DFT results

| Formula | Space group | System | measured | Method | Remark | Result |
|---|---|---|---|---|---|---|
| ordered Ba0.5Sr0.5SbO3 | Cm | - | - | HSE06 | - | calculated bandgap energy 1.64 eV |
| Y2V2O7 | Fd-3m | - | - | r2SCAN | - | magnetization M 0.18 μB per atom |
| NiAgB2Br8 | P-3m1 | - | - | LDA+U | - | spin polarization around the Fermi energy -80.18 %; largest on-site spin moment 1.079 μ_B |
| NaInAs | C2/m | under biaxial strain of -1% in the (001) plane | - | BLYP | - | near-Fermi-level density of states (DOS, window half-width ≈ 0.2 eV) 0.067 states/eV per atom |
| Co3Pt4Cu5 | P3m1 | [11-20] axis strained uniaxially by -0.75% | - | HISS | - | calculated bandgap energy 0.00 eV |
| Ca2HfNb3Ir4 | C222 | - | - | TPSS | doubtful: it includes the strain energy of another functional's geometry | E_form -0.42 eV per atom |
| WNi8 | I4/mmm | - | - | EAM (force field) | - | stiffness matrix element C44 139.7 GPa; ν_VRH 0.336; vL (polycrystal) 5.218 km s⁻¹; S-wave velocity of the polycrystalline material 2.594 km s⁻¹; elastic Debye temperature θD 386.8 K |
| V5CoSi2 | P-4m2 | [110] axis strained uniaxially by +3.6% | - | r2SCAN | - | average Poisson strain -0.800 % |
| stannite Cu2ZnGeS4 | - | - | band gap 2.25 eV (stannite, 300 K, direct) | SOGGA11 | - | calculated bandgap energy 0.35 eV |
| CH7Ga3O | P-1 | - | - | r2SCAN+D3(BJ) | doubtful | hole effective mass (harmonic mean over directions) 0.893 m0 |
| AlGa4NP4 | P1 | - | - | HSE06 | - | V/N 18.1 A^3/atom |
| Y3Co | Cmcm | - | - | r2SCAN | - | near-Fermi-level density of states (DOS, window half-width ≈ 0.2 eV) 1.280 states/eV per atom |
| ordered Hf0.5Zr0.5S1.25Se0.75 | Pm | strained +4.5% in shear between [100] and [010] | - | rev-vdW-DF2 | doubtful: the gap is so narrow that the bands may be inverted | electron effective mass 0.40 m0 |
| TaVO4 | Pmn21 | - | - | MACE-MPA-0 (machine-learned potential) | - | V/N 11.6 A^3/atom |
| 1T-VS2 | - | - | - | HSE06+D3(BJ) | - | near-Fermi-level density of states (DOS, window half-width ≈ 0.2 eV) 0.447 states/eV per atom |
| Rb3FeO4 | I4/mmm | - | - | r2SCAN | - | magnetization M 0.62 μB per atom |
| Nb4Sn4BiSb3 | I4mm | - | - | PET-OMat-S (machine-learned potential) | - | bulk modulus 101 GPa |
| TaWCo6 | Pmm2 | under biaxial strain of +2% in the (001) plane | - | PBEsol+DMFT | - | calculated bandgap energy 0.00 eV |
| brownmillerite Ca2Al2O5 | - | P = 4 GPa | - | PBEsol | - | electron effective mass 0.46 m0 |
| Pb3CdSe4 | P4/mmm | - | - | PBEsol | - | V/N 27.0 A^3/atom |
| NbCo6Cu5 | Cmmm | - | - | PBEsol | - | V/N 11.3 A^3/atom |
| ZrTiZnGa | I-4m2 | under biaxial strain of -1.2% in the (001) plane | - | PBEsol | - | near-Fermi-level density of states (DOS, window half-width ≈ 0.2 eV) 0.775 states/eV per atom; average band velocity magnitude at EF 3.442 10⁵ m/s; energy difference ΔE with respect to the unstrained lattice 2.181 meV atom⁻¹; half-trace of the in-plane stress tensor (compression negative) -1.609 GPa |
| Ba2ZnN2 | I4/mmm | - | - | rSCAN | doubtful: it includes the strain energy of another functional's geometry | E_form -0.63 eV per atom |
| ordered HfSe0.5S0.5 | P-3m1 | - | - | HSE06 | - | near-Fermi-level density of states (DOS, window half-width ≈ 0.4 eV) 0.250 states/eV per atom |
| ordered Hf0.5Ti0.5NiSi | R3m | under biaxial strain of -1.5% in the (0001) plane | - | HSE06 | - | calculated bandgap energy 0.92 eV |
| TiSn3S8 | R-3m | -2% biaxial strain in the (11-20) plane | - | PBEsol | - | V/N 21.6 A^3/atom |
| MnPd4Ag | P-1 | - | - | HSE06 | - | magnetization M 0.00 μB per atom |
| ordered NaRbTe0.5Se0.5 | Imma | - | - | HSE06 | - | calculated Eg^dir 2.880 eV |
| TiMnSe4 | P2/m | - | - | rev-vdW-DF2 | - | E_form -0.79 eV per atom |
| Cu2HgSiO4 | Pmn21 | - | - | HSE06 | - | calculated Eg^dir 0.231 eV |
| In4S2Se3Te | Pm | - | - | r2SCAN+rVV10 | - | median optical transition energy 4.405 eV |
| SrBi2O6 | P-31m | [11-20] axis strained uniaxially by +1% | unstrained SrBi2O6 (P-31m): volume 15.77 Å³/atom (diffraction) | MACE-MPA-0+D3(BJ) (machine-learned potential) | - | V/N 16.3 A^3/atom |